Simulation summary

- trigonal Rb3TlBe2F8 [P-3m1]: hybrid DFT (HSE06) calculated band gap 6.28 eV
- Pd8SnBi2 [Immm]: DFT (r2SCAN) interband ε2 (3 eV) 9.9, interband ε2 (5 eV) 7.2
- rhombohedral PtTe2 (platinum ditelluride) [R-3m]: hybrid DFT (HSE06) calculated band gap 0.00 eV [measured: PtTe2 (layered 1T, P-3m1): band gap = 0.5 eV (monolayer, scanning tunneling spectroscopy)]
- monoclinic La6PTe3S2 [C2/m]: r²SCAN+rVV10 width of hyperbolic range 0.26 eV, mean interband ε2 from 800 to 2500 nm 25